First-principles data

Ti3TaIn2 (P4/mmm, #123) (at 10 GPa) was studied in DFT (PBEsol), where its volume equals 17 Å^3/atom.
tricalcium silicate (Ca3SiO5) (P-43m, #215) was studied in TM, where its volume equals 14 Å^3/atom. As measured, Ca3SiO5 (Cm) has a volume of 13.36 Å³/atom (diffraction).
Within N12, SrIrGe3 (I4mm, #107) is found to have a volume of 20 Å^3/atom.
Within DFT (r2SCAN), rubidium hexafluorotantalate (RbTaF6) (Fm-3m, #225) is found to have a volume of 26 Å^3/atom.
Within DFT (LDA), Hg2Zn4S5Se (R3m, #160) (-1% biaxial strain in the (0001) plane) is found to have a volume of 21 Å^3/atom.
LaTiRh2Zn (I-4m2, #119) was studied in OFR2, where its volume equals 19 Å^3/atom.
Ga5P4Sb (I-4, #82) was studied in DFT (r2SCAN), where its volume equals 22 Å^3/atom.
Zr4Al5B3 (P-6m2, #187) was studied in hybrid DFT (HSE06), where its volume equals 15 Å^3/atom.